With HSE06, we obtain for hexagonal LaHf₃ [P6̄m2] a density of states within about 0.2 eV of the Fermi level of 0.804 states/eV per atom and a mean Fermi velocity of 3.276 10⁵ m/s.
With PBEsol, we obtain for Nb2V3Cr [Cmmm] a longitudinal speed of sound in a polycrystal of 5.648 km/s, a transverse speed of sound in a polycrystal of 2.157 km/s and an elastic Debye temperature of 300.6 K.
Calculations on HfPtZnCu [I-4m2] with PBEsol yield a volume of 15 Å³ per atom.
Calculations on cubic CuPdAs [F4̄3m] with PBEsol yield a bulk modulus of 134 GPa.
Calculations on monoclinic BaAg₂SnS₂Te₂ [C2] with PET-MAD-S 1.6 (machine-learned potential) (remark: without LO-TO splitting) yield a highest zone-center phonon frequency of 325 cm⁻¹.
With RPA@PBEsol, we obtain for cubic ScNi [Pm3̄m] (remark: doubtful: it includes the strain energy of another functional's geometry) a formation energy of -0.5 eV per atom. In experiments on ScNi (Pm-3m), the formation enthalpy is -89.3 kJ/mol (give or take 0.024, by direct synthesis calorimetry).
Calculations on cubic ScLaAgCu [F4̄3m] with PET-OMat-S (machine-learned potential) (remark: without LO-TO splitting) yield a highest zone-center phonon frequency of 147 cm⁻¹.
With rVV10, we obtain for ottemannite Sn₂S₃ [Pnma] (-1% biaxial strain in the (001) plane) a lowest optical phonon at the zone centre (negative if imaginary) of 31.69 cm⁻¹.
With PET-OMAD-S (machine-learned potential), we obtain for monoclinic Sc₂AlN₃ [P2₁/m] (remark: without LO-TO splitting) a highest zone-center phonon frequency of 707 cm⁻¹.
With PBEsol, we obtain for BaWF6 [Fm-3m] (-2% uniaxial strain along [001]) (remark: doubtful: the average over energy may be far from the value at the Fermi level itself, and can even change the other way) a density of states within about 0.2 eV of the Fermi level of 1.907 states/eV per atom.
Calculations on trigonal Ru₃As₂ [P3̄m1] (on the lattice of Ru3P2) with r²SCAN yield a calculated band gap of 0.0 eV.
With PBEsol, we obtain for trigonal VTa₄NbC₆ [P3m1] a bulk modulus of 334 GPa.
With HSE06, we obtain for triclinic CuHg₂GaTe₂SeS [P1] a formation energy of -0.4 eV per atom.
Calculations on 4H-Ge [P6₃/mmc] (-2.4% uniaxial strain along [11-20], other dimensions held) with LDA yield an energy relative to the unstrained cell of 5.758 meV/atom and a uniaxial stress, positive in tension of -3.540 GPa.
Calculations on In2AlGaS2Se2 [Pm] with r²SCAN+D3(BJ) yield a hole mass (harmonic mean over directions) of 0.391 m_e, a highest zone-centre vibration of the computed cell of 393.0 cm⁻¹ and an energy of mixing from InGaSSe and InAlSSe in the Pm structure of 3.141 meV/atom.
With PBEsol+DMFT, we obtain for trigonal Nb₂C [P3̄m1] (+0.8% biaxial strain in the (10-10) plane) a calculated band gap of 0.0 eV. Experiment gives unstrained NbC0.5 (alloy, orthorhombic) a band gap of 0 eV (a metal, no gap).
With PBEsol, we obtain for rhombohedral Re₄S₄Te₃Se [R3m] (+1% biaxial strain in the (0001) plane, other dimensions held) a density of states within about 0.4 eV of the Fermi level of 0.133 states/eV per atom, an energy relative to the unstrained cell of 2.585 meV/atom and a mean in-plane stress, positive in tension of 1.972 GPa.
With PBEsol, we obtain for BaAl2Se2Te2 [Cccm] (-1% uniaxial strain along [100]) an energy relative to the unstrained cell of 0.616 meV/atom and a uniaxial stress, positive in tension of -0.628 GPa.
Calculations on trigonal RuTeF [P3m1] with rVV10 yield a calculated band gap of 0.0 eV.
Calculations on TiLi2 [P6/mmm] with RPA@r²SCAN yield a formation energy of 0.4 eV per atom.
Calculations on tetragonal LaAuZnGa₂ [I4̄m2] with r²SCAN yield a density of 8.909 g/cm³, a mean distance to the nearest neighbour of 2.699 Å, a lattice constant a of 4.369 Å, a lattice constant c of 10.56 Å and a mean distance from the Au site to its 4 nearest neighbours of 2.592 Å.
Calculations on tetragonal Mg₂Sc₃Ag [P4/mmm] with PBEsol yield a resistivity times mean free path, ρλ (along c) of 13.56 10⁻¹⁶ Ω m².
Calculations on orthorhombic AlBNAs [Pmm2] (on the lattice of AlBNP) with MS-B86bl yield a density of states within about 0.2 eV of the Fermi level of 0.160 states/eV per atom and a mean Fermi velocity of 8.938 10⁵ m/s.
With r²SCAN+D3(BJ), we obtain for trigonal Na₂ThCl₆ [P3̄1m] a formation energy of -2.4 eV per atom.